DFT results

Formula  Symmetry  Case  Method  Result  measured
tetragonal GeNbTe  P4/nmm, tetragonal  spin-orbit: if heavy  Eliashberg theory (on r²SCAN's linear response, with PBEsol's spin-orbit correction)  superconducting temperature by isotropic Eliashberg theory 0.0 K; superconducting temperature by anisotropic Eliashberg theory in r2SCAN, with any correction for spin-orbit coupling 0.0 K; electron-phonon coupling λ 0.23; logarithmic mean energy of the phonons that couple in r2SCAN, with any correction for spin-orbit coupling 15.7 meV; Sommerfeld coefficient γ in r2SCAN, with any correction for spin-orbit coupling 4.07 mJ/(mol K²); product of λ and the phonons' mean square energy in r2SCAN, with any correction for spin-orbit coupling 82 meV²  -
triclinic potassium sodium phosphide (KNaP6)  P1, triclinic  -  DFT (r2SCAN)  net magnetic moment 0.00 μB per atom  -
monoclinic CaMg(TeO3)2  P2_1/c, monoclinic  -  DFT (r2SCAN)  shear modulus 47 GPa; Young's modulus 119 GPa  -
trigonal dimagnesium silicate  P-3m1, trigonal  -  DFT (r2SCAN)  share of the positive part of the expansion at 300 K that modes with a negative Grüneisen parameter cancel, by r2SCAN 0.00 %; mean linear thermal expansion at 300 K in the full quasi-harmonic approximation by r2SCAN 10.0 10⁻⁶/K  Mg2SiO4 (olivine, Pnma): linear thermal expansion coefficient 11 10⁻⁶/K (293 to 1773 K)
cubic magnesium zinc oxide (Mg31ZnO32)  Pm-3m, cubic  -  DFT (r2SCAN)  electronic permittivity by r2SCAN 3.04  -
rhombohedral Ca3NdTbTe3Se2  R3m, rhombohedral  -  DFT (r2SCAN)  volume 29.2 Å³ per atom  -
tetragonal HfZrTa4Nb4 intermetallic  P4/m, tetragonal  -  DFT (r2SCAN)  density 12.02 g/cm³; energy above competing phases 64 meV/atom; cohesive energy 6.88 eV/atom; states at Fermi level 1.42 per eV per atom  -
trigonal ZnAlNOF6  P3, trigonal  -  r²SCAN+D3  computed band gap 3.19 eV  -
V2Mo2O11  R-3m  -  hybrid DFT (HSE06)  computed least direct gap 1.76 eV; computed band gap with spin-orbit coupling 1.74 eV  -
orthorhombic platinum tin selenide (PtSnSe)  Pbca, orthorhombic  -  r²SCAN+rVV10  volume 21.1 Å³ per atom  -
ScOs4B4  I41/acd  -  DFT (PBEsol)  formation energy -0.32 eV per atom  -
cubic nickel orthogermanate  Fd-3m, cubic  temperature: 300  Boltzmann equation in r²SCAN+U  mean width of the phonons, as a share of their frequency, at 300 K by the Boltzmann equation in r2SCAN+U 0.93 %; share of the lattice thermal conductivity that is tunnelling between modes at 300 K by the Boltzmann equation in r2SCAN+U 1.62 %  -
eta-MgZn2  -  -  phonons alone in r²SCAN, at 300 K  mean free path of electrons at 300 K in r2SCAN, with any correction for spin-orbit coupling 15.7 nm; phonon-limited resistivity at 300 K 11.80 μΩ cm  resistivity 15.9 μΩ cm
orthorhombic lanthanum lutetium oxide  Pnma, orthorhombic  -  hybrid DFT (HSE06)  net magnetic moment 0.00 μB per atom  -
monoclinic TiSi39C40 (100) surface  Pm, monoclinic  -  DFT (r2SCAN)  surface energy 3.00 J/m²  -
SrLa2C6  P21  -  DFT (r2SCAN)  net magnetic moment 0.00 μB per atom  -
orthorhombic potassium barium silver telluride (KBa2Ag3Te6)  Immm, orthorhombic  -  r²SCAN+rVV10  volume 30.6 Å³ per atom  -
tetragonal potassium copper selenide (KCu2Se2)  I4/mmm, tetragonal  -  r²SCAN+rVV10  width of the clear window above the lowest plasmon 0.44 eV; width of the hyperbolic range of photon energy 0.40 eV; chroma C* 18; redness a* -15; yellowness b* 11; least plasma energy over polarisations 1.25 eV  -
PbCu2O2  C2/c  temperature: 300  Boltzmann equation in PET-MAD, on a structure that the potential relaxed and DFT didn't  mean lattice thermal conductivity at 300 K by the Boltzmann equation in a learned potential 2.91 W/(m K); lattice thermal conductivity in its best direction at 300 K by the Boltzmann equation in a learned potential 3.52 W/(m K); lattice thermal conductivity in its worst direction at 300 K by the Boltzmann equation in a learned potential 2.42 W/(m K); ratio of the best direction's lattice thermal conductivity to the worst's at 300 K by the Boltzmann equation in a learned potential 1.45; mean lattice thermal conductivity with one isotope of each element at 300 K by the Boltzmann equation in a learned potential 2.93 W/(m K); mean width of the phonons, as a share of their frequency, at 300 K by the Boltzmann equation in a learned potential 2.10 %  -
orthorhombic holmium cobalt oxide (HoCo3O6)  Cmcm, orthorhombic  temperature: 300  Boltzmann equation in PET-OMat, on a structure that the potential relaxed and DFT didn't  mean lattice thermal conductivity at 300 K by the Boltzmann equation in a learned potential 23.05 W/(m K); lattice thermal conductivity in its best direction at 300 K by the Boltzmann equation in a learned potential 31.65 W/(m K); lattice thermal conductivity in its worst direction at 300 K by the Boltzmann equation in a learned potential 11.27 W/(m K); ratio of the best direction's lattice thermal conductivity to the worst's at 300 K by the Boltzmann equation in a learned potential 2.81; mean lattice thermal conductivity with one isotope of each element at 300 K by the Boltzmann equation in a learned potential 23.06 W/(m K); mean width of the phonons, as a share of their frequency, at 300 K by the Boltzmann equation in a learned potential 0.72 %  -
trigonal Zn2Te3I4  P-3m1, trigonal  -  r²SCAN+D4  shear modulus 9 GPa; Young's modulus 23 GPa  -
monoclinic SbAsO4  C2/c, monoclinic  -  r²SCAN+rVV10  volume 12.3 Å³ per atom  SbAsO4 (P21/m): volume 14.65 Å³/atom (diffraction)
beta-manganese monosulfide  -  -  r²SCAN+rVV10  volume 21.0 Å³ per atom  volume 21.95 Å³/atom (diffraction)
V3SiB4  Pmmm  -  DFT (PBEsol)  bulk modulus 270 GPa  -
CsKSb2S4  C2  temperature: 600, bands: hse06, doping: 21  Boltzmann transport at a constant relaxation time (r²SCAN's bands fitted to HSE06's, with spin-orbit coupling)  Seebeck coefficient with 10²¹ holes per cm³ at 600 K from the bands alone 116 μV/K; conductivity mass with 10²¹ holes per cm³ at 600 K 2.57 mₑ; complexity factor with 10²¹ holes per cm³ at 600 K 0.8; peak power factor with holes at 600 K for 10 fs 15.5 μW/(cm K²); peak power factor with holes at 600 K for 10 fs along the best axis 38.3 μW/(cm K²); ratio of the best axis's peak power factor with holes at 600 K to the worst axis's at that doping 10.3  -
LaBiO4  Cmc21  -  hybrid DFT (HSE06)  formation energy -1.94 eV per atom  -
orthorhombic ZnGaON (010) surface  Pmc2_1, orthorhombic  -  DFT (r2SCAN)  ionization potential 4.77 eV  -
monoclinic copper niobium oxide (CuNb3O8)  P2_1/c, monoclinic  -  Boltzmann equation in r²SCAN  share of the lattice thermal conductivity that is tunnelling between modes at 300 K by the Boltzmann equation in r2SCAN 37.29 %; ratio of the best direction's lattice thermal conductivity to the worst's at 300 K by the Boltzmann equation in r2SCAN 1.64; lattice thermal conductivity in its worst direction at 300 K by the Boltzmann equation in r2SCAN 1.49 W/(m K); mean width of the phonons, as a share of their frequency, at 300 K by the Boltzmann equation in r2SCAN 4.02 %; mean lattice thermal conductivity in r2SCAN at 300 K 2 W/(m K)  -
cubic magnesium gallium oxide (Mg3GaO)  Pm-3m, cubic  (310) surface plane  DFT (PBEsol)  surface energy 0.95 J/m²  -
orthorhombic RhPS  Pbca, orthorhombic  -  r²SCAN+rVV10  density 6.03 g/cm³; energy above competing phases 32 meV/atom; cohesive energy 5.01 eV/atom  RhPS (pyrite type): density 6.14 g/cm³ (298 K, X-ray density)
monoclinic Cs3Bi2NbV2O12 (110) surface  Cc, monoclinic  -  DFT (r2SCAN)  surface energy 0.32 J/m²  -
cubic lanthanum hafnium nitride (LaHfN2)  Fd-3m, cubic  -  DFT (r2SCAN)  density 9.95 g/cm³; energy above competing phases 42 meV/atom; cohesive energy 6.70 eV/atom; states at Fermi level 0.19 per eV per atom  -